Simulation summary

Formula  Space group  Case  experiment  Method  Remark  Electron band mass [mₑ]
YScAl₂N₄  Pmm2, No. 25  biaxially strained by -2.25% in the (100) plane  -  LAK  -  0.39
ScAlN₂  Cm, No. 8  +3% axial strain along [001] at fixed cross-section  -  LAK  -  1.46
MoSSe  P-6m2  -1.5% uniaxial strain along [11-20], other dimensions held  -  r2SCAN+rVV10  doubtful  0.52
Bi2O2Se  I4/mmm  at 1.5 GPa  Bi2O2Se (tetragonal anti-ThCr2Si2 type, I4/mmm) at ambient pressure: electron mass = 0.17 m_e (single crystal, in the basal plane, Shubnikov-de Haas)  PBE  -  0.16